Computed values

Compound	Symmetry	Case	Functional	Remark	Result	observed
HfMgN2	#166	-1.5% strain applied along the [0001] axis	PBEsol on HSE06 bands + spin-orbit coupling	-	300 K electron mobility averaged over x, y and z 299.7 cm² V⁻¹ s⁻¹; μe along the stress axis at 300 K 291.0 cm² V⁻¹ s⁻¹; mean transverse electron mobility (⊥ to the loading axis, 300 K) 304.1 cm² V⁻¹ s⁻¹; μp at 300 K (isotropic average) 51.33 cm² V⁻¹ s⁻¹; hole mobility along the stress direction at 300 K 89.44 cm² V⁻¹ s⁻¹; average hole mobility perpendicular to the stress at 300 K 32.27 cm² V⁻¹ s⁻¹	-
Bi4O4Se3	#38	(010) biaxial strain, ε = -2.4%	HSE06 hybrid DFT	-	a-axis length 8.143 angstrom; unit-cell parameter b 3.978 angstrom; c-axis length 12.99 angstrom; calculated density 8.974 g/cm^3; mean nearest-neighbour distance 2.387 angstrom; minimum distance from O to its nearest neighbors 2.251 angstrom	-
α-germanium monoselenide	-	(001) biaxial strain, ε = -1.5%	optB86b-vdW	-	computed minimum vertical band gap 0.851 eV	unstrained GeSe (Pnma): smallest direct gap 1.15 eV (single crystal, room-temperature absorption)
AlRu3Ti2	#123	(001) biaxial strain, ε = +2.4%	HSE06 hybrid DFT	without LO-TO splitting	ω_max(Γ) 380 cm⁻¹	-